Simulation summary

DFT (LDA) predicts that an atomically thin sheet of HgZnI₄ has an electron affinity χ of 4.99 eV.
DFT-r2SCAN gives CdHgSeTe (space group Pmm2) a mean atomic volume of 32.3 Å³/atom.
DFT (LDA) predicts that InGaAl₂N₄ (space group I-4) has a mean atomic volume of 11.5 Å³/atom.
In experiments on GaSb (F-43m), the highest zone-centre phonon is 226 cm⁻¹ (by Raman scattering, on a bulk sample). DFT-r2SCAN gives wurtzite gallium antimonide (remark: without LO-TO splitting) an ω_max(Γ) of 226 cm⁻¹.